First-principles data

1. CuAl2-type Ta₂Ni: r²SCAN+rVV10 cell volume per atom 15.3 Å^3/atom [experiment: volume = 15.55 Å³/atom (diffraction)]
2. ScHf₃N₄ [Pm3̄m]: r²SCAN cell volume per atom 11.5 Å^3/atom
3. Sr2PdCd3 [Cm]: r²SCAN cell volume per atom 27.0 Å^3/atom
4. CaZnGe₂ [P3̄m1]: r²SCAN cell volume per atom 21.8 Å^3/atom
5. ilmenite-type MgSnO₃: r²SCAN cell volume per atom 11.3 Å^3/atom
6. tetragonal AgInS₂: HSE06 cell volume per atom 24.8 Å^3/atom [experiment: volume = 24.16 Å³/atom (diffraction)]
7. HgCd2SeS2 [Cmc21]: r²SCAN+rVV10 cell volume per atom 26.3 Å^3/atom
8. CuV₆O₁₅ [P1]: r²SCAN+U cell volume per atom 11.9 Å^3/atom